DFT results

We ran r2SCAN on NdMg5Ni [Cmcm] (remark: 4f moments left out) and found that its total magnetic moment per atom is 0.00 μB per atom.
We ran r2SCAN on MgY₂BaO₅ [Immm] and found that its heat of formation is -3.43 eV/atom.
When Cu₁₃Y₂Ba₂ [R-3m] is calculated with r2SCAN, the heat of formation is -0.10 eV/atom.
We ran VASP (RPBE) on Cu-covered Ir(111) held at 250 °C under 2 Pa (remark: counted from water less hydrogen) and found that its energy of oxygen in the adsorbed state is 0.66 eV.
We ran r2SCAN on NdNi2As2 [Pnma] (no spin) and found that its atomic volume is 17.4 Å^3/atom. When NdNi2As2 (P4/nmm) is measured, the volume is 16.15 Å³/atom (diffraction).
We ran r2SCAN on Si-wadeite (K₂Si₄O₉) and found that its calculated minimum direct band gap is 5.88 eV.
We ran r2SCAN on YScNi [Pnma] and found that its heat of formation is -0.30 eV/atom.
When AlGaPSe [R-3m] is calculated with optB86b-vdW, the total magnetic moment per atom is 0.00 μB per atom.
When PbSr₃ [Pm-3m] is calculated with PBE, the total magnetic moment per atom is 0.00 μB per atom.
When Cd₂HgF₆ [Immm] is calculated with r2SCAN+rVV10, the mass density is 7.49 g/cm3, the formation energy with respect to competing phases is 2 meV/atom and the atomisation energy per atom is 3.17 eV/atom.
When the (10-11) surface of BiBa₃N [P6₃/mmc] is calculated with r2SCAN+rVV10 (remark: may be polar), the surface energy γ is 0.64 J/m2.
When AlNaGe₂O₆ [C2] is calculated with r2SCAN, the mass density is 4.40 g/cm3, the formation energy with respect to competing phases is 56 meV/atom and the atomisation energy per atom is 5.15 eV/atom.
When ZnTe doped with arsenic (10^20.6 atoms/cm³) and indium (10^20.5 atoms/cm³) and grown in 10^0 bar of hydrogen at 1000 °C and anion share 0.25 is calculated with VASP (PBEsol), the log10 hole carrier concentration (cm-3) is 19.91, the log10 of the solid solubility limit in atoms/cm³ is 20.78 and the supersaturation expressed as a chemical potential difference is -0.185 eV.
When AuCa [Pnma] is calculated with PBE, the atomic volume is 25.8 Å^3/atom.
We ran r2SCAN+rVV10 on 1T-SnS₂ and found that its calculated minimum direct band gap is 2.20 eV. In the lab, it shows a smallest direct gap of 2.88 eV (CdI2 type (C6), direct transition, optical absorption).
We ran r2SCAN on monoclinic EuO₂H (remark: the magnetic order is undecided) and found that its maximum local moment m_max is 5.96 μB, its magnetisation μ0M is 1.48 T and its E(lowest non-FM order) − E(FM) is 0.0 meV per magnetic atom.
When the (111) surface of SnF₄ [Fdd2] is calculated with r2SCAN+rVV10, the surface energy γ is 0.39 J/m2.
We ran r2SCAN+rVV10 on ZnAs₂ [C222₁] and found that its heat of formation is -0.15 eV/atom. Experimentally, ZnAs2 (P21/c) has a formation enthalpy of -73.61 kJ/mol (emf of a molten-salt cell).
We ran VASP (PBEsol with hybrid band edges) on N-doped ZnSe (10^15.87 cm⁻³) grown at 1000 °C with an anion share of 1 (remark: in holes, at the solubility limit) and found that its log10 of the doping limit per cubic centimeter is 15.56.
We ran our DFT code (PBE) on Ru(0001)-supported Ir₃Ru at 160 °C under a pressure of 10000 Pa (remark: counted from water less hydrogen) and found that its energy of oxygen in the adsorbed state is 0.78 eV.
When CoLiCs₂H₆ [P-3m1] is calculated with PET-MAD corrected by r2SCAN, by classical dynamics (remark: an upper limit), the log₁₀ of the hydrogen self-diffusion coefficient (or its upper limit) from molecular dynamics with a DFT-corrected interatomic potential at 600 K with 2% of H sites vacant is -8.10 cm²/s and the log₁₀ of the 600 K H ionic conductivity σ (H vacancy fraction 2%, may be an upper limit) is -3.06 log₁₀ of S/cm.
When Al₆LaBa [P4/nmm] is calculated with a learned potential, which relaxed it where DFT didn't, the MLIP-optimized volume is 23.50 Å^3/atom, the formation energy after relaxation with a machine-learned potential only is -0.351 eV/atom and the MLIP E_hull (MLIP-relaxed structure) is 46 meV/atom.
We ran r2SCAN on ScAcO₃ [Pnma] and found that its atomic volume is 13.9 Å^3/atom.
We ran HSE06+D3 on In₂CaSe₄ [I-4] and found that its calculated E_gap is 2.34 eV.